Computed values

* MoRu₆Co (Cmm2, No. 35): MACE-MPA-0 (machine-learned potential) heat of formation 0.0 eV per atom
* Cs₂Ca₂PAs (P4mm, No. 99): MGGAC absorption edge at α = 10 μm⁻¹ 3.114 eV, reflectivity R(λ = 589 nm) 18.31 %, refractive index n (λ = 589 nm) 2.496, extinction coefficient at 589 nm 0.000, refractive index n (λ = 193 nm) 1.012, extinction coefficient at 193 nm 1.370
* Ti₂SiMoC₄ (P3m1, No. 156), -1% equibiaxial strain in (0001): HSE06 calculated band gap E_g 0.0 eV
* Ti₅Mg₃ (Cmmm, No. 65): rMS-RPBEl V/N 19 A^3/atom
* Ni₃Pt₄Cu (P4/mmm, No. 123), +3% uniaxial deformation along [001]: GAM magnetic moment per atom 0.5 μB/atom
* orthorhombic ZnSnN₂ (Pna2₁, No. 33): r2SCAN theoretical density 6.517 g/cm^3, ⟨d_NN⟩ 2.051 Å, a-axis lattice constant 5.855 Å, b-axis length 6.738 Å, unit cell dimension c 5.480 Å, mean Sn-site bond distance (CN = 4) 2.070 Å [experiment: ZnSnN2 (Pna21): a = 5.954 Å (film, synchrotron XRD, on the paper's own axes)]
* SrNiF6 (R-3): M06-SX calculated band gap E_g 5.2 eV
* Mg₄RhPd₂Ag (R3̄m, No. 166): HSE03 calculated band gap E_g 0.0 eV
* ZrAu₇ (Fm3̄m, No. 225): PBEsol lowest optical phonon frequency at Γ (imaginary shown as negative) 41.52 cm^-1
* MgIr2Ga2 (P4/mbm): optB88-vdW electronic DOS in a window of about ±0.2 eV centered on the Fermi energy 0.251 states/eV per atom
* Sr3PbHf2O9 (P-3m1): HSEsol calculated band gap E_g 4.7 eV
* MoTaS₄ (Pmmn, No. 59): r2SCAN+D3(BJ) theoretical density 6.003 g/cm^3, ⟨d_NN⟩ 2.421 Å, a-axis lattice constant 3.256 Å, b-axis length 12.20 Å, unit cell dimension c 5.644 Å, mean Ta-site bond distance (CN = 6) 2.444 Å
* Sr₆TaO₈ (Fm3̄m, No. 225): PBEsol lowest optical phonon frequency at Γ (imaginary shown as negative) 77.16 cm^-1
* AgNi8CuSn2 (P3m1): SCAN+rVV10 electronic DOS in a window of about ±0.4 eV centered on the Fermi energy 1.035 states/eV per atom
* Zr2TiS4Se2 (P3m1), +1% uniaxial strain along [11-20]: HSE06+D3 a-axis lattice constant 3.622 Å, unit cell dimension c 18.13 Å, theoretical density 4.139 g/cm^3, ⟨d_NN⟩ 2.537 Å, distance from selenium to the closest atom in its first coordination shell 2.659 Å, distance from selenium to the furthest atom in its first coordination sphere 2.671 Å
* Ta₃Zr₂CN₄ (P3m1, No. 156): PET-OMat-S (machine-learned potential) K_0 263 GPa
* Pd₂Se₃ (R3̄m, No. 166): vdW-DF-C09 (remark: doubtful: it includes the strain energy of another functional's geometry) heat of formation -0.2 eV per atom
* Sr₂Pd₃AuBi₄ (P4̄m2, No. 115): LDA electronic DOS in a window of about ±0.2 eV centered on the Fermi energy 0.427 states/eV per atom
* C₂₈H₁₆N₂ (C2/c, No. 15), shear strain of +2.4% between the [010] and [001] directions: DD-r2SCANH (remark: doubtful: the k-mesh, or the interpolation on it, may be too coarse) calculated band gap E_g 2.7 eV
* Co₇Sn (Fm3̄m, No. 225): optB88-vdW+SOC magnetic moment per atom 1.2 μB/atom
* LaCuIn (P6₃/mmc, No. 194): r2SCAN (remark: doubtful: the cell's symmetry or starting geometry may have kept it from a lower structure) heat of formation -0.4 eV per atom
* NiCu (Pm-3m): PBEsol heat of formation 0.1 eV per atom
* Hf₂WSe₃Te₃ (P3m1, No. 156): r2SCAN+rVV10 (remark: doubtful: two programs disagree under rev-vdW-DF2) unit cell dimension c 19.61 Å
* α-Ga₂O₃ (R3̄c, No. 167), shear strain of +2.25% between the [0001] and [112̄0] directions: HSE06 calculated E_g (direct) 4.843 eV, strain energy 1.306 meV per atom, shearing stress (τ) 1.893 GPa [experiment: unstrained Ga2O3 (α (corundum), R-3c): smallest direct gap = 5.3 eV]